First-principles data

Within rVV10, TiTe$_2$ (P6$_3$mc) is found to have a V/N of 28.4 Å³ per atom. Experimentally, TiTe2 (P-3m1) has a volume of 26.76 Å³/atom (diffraction).
Within DFT-r2SCAN, Na2Li2ZrO4 (C2/m) is found to have a V/N of 12.0 Å³ per atom.
Cd3SnSe4 (I-42m) was studied in WC, where its heat of formation equals -0.43 eV atom⁻¹.
Zr$_2$Co$_2$NiIr (C2/m) was studied in DFT-r2SCAN, where its V/N equals 14.3 Å³ per atom.
TiNH (F-43m) was studied in MACE-MPA-0 (machine-learned potential), where its lowest zone-centre optic mode frequency (negative when imaginary) equals 372.4 cm^-1.
Within DFT-HSE06, SrMg$_4$Sc (F$\bar{4}$3m) is found to have a density of states within about 0.2 eV of the Fermi energy of 0.580 states/eV per atom, a G$_{Hill}$ of 20.77 GPa, a polycrystalline Young's modulus (Hill) of 52.16 GPa, a stiffness matrix element C11 of 52.19 GPa, a stiffness matrix element C12 of 27.21 GPa and a stiffness matrix element C44 of 29.21 GPa.
Within B3LYP+SOC, ZnAl2SiP4 (I-42m) is found to have a calculated lowest direct bandgap of 2.856 eV.
Ga$_2$AlPAs$_2$ (Imm2) was studied in PET-OMAD-S (machine-learned potential), where its lowest zone-centre optic mode frequency (negative when imaginary) equals 67.59 cm^-1, its lattice thermal conductivity at room temperature, averaged over x, y and z equals 23.43 W m-1 K-1 and its isotopically pure lattice thermal conductivity κ$_{pure}$ at room temperature, averaged over x, y and z equals 23.77 W m-1 K-1.
Within DFT-HSE06, K2NaLiTe2 (P-4m2) is found to have a calculated band gap of 3.03 eV.
Within RPA@r²SCAN, Ti2N (P-3m1) is found to have a heat of formation of -1.29 eV atom⁻¹. Experiment gives Ti2N (P42/mnm) a formation enthalpy of -397.4 kJ/mol (handbook value quoted as experimental).
LaAuPb (P6$_3$mc) was studied in DFT-HSE06, where its heat of formation equals -0.84 eV atom⁻¹.
Ba$_3$TaNbO$_8$ (R3m) was studied in DFT (LDA) (remark: doubtful: it includes the strain energy of another functional's geometry), where its heat of formation equals -3.22 eV atom⁻¹.
La$_3$AlC (Pm$\bar{3}$m) was studied in DFT-r2SCAN, where its density of states within about 0.2 eV of the Fermi energy equals 0.614 states/eV per atom.
Within DFT-PBEsol, Rb$_2$Cu$_2$TeSe (Amm2) is found to have a heat of formation of -0.57 eV atom⁻¹.
HfTiMnIr (P4mm) was studied in r²SCAN+rVV10 (remark: doubtful: it includes the strain energy of another functional's geometry), where its heat of formation equals -0.64 eV atom⁻¹.
Y$_6$Si$_3$Te$_2$S (C2/m) was studied in MACE-MPA-0 (machine-learned potential), where its incompressibility equals 66 GPa.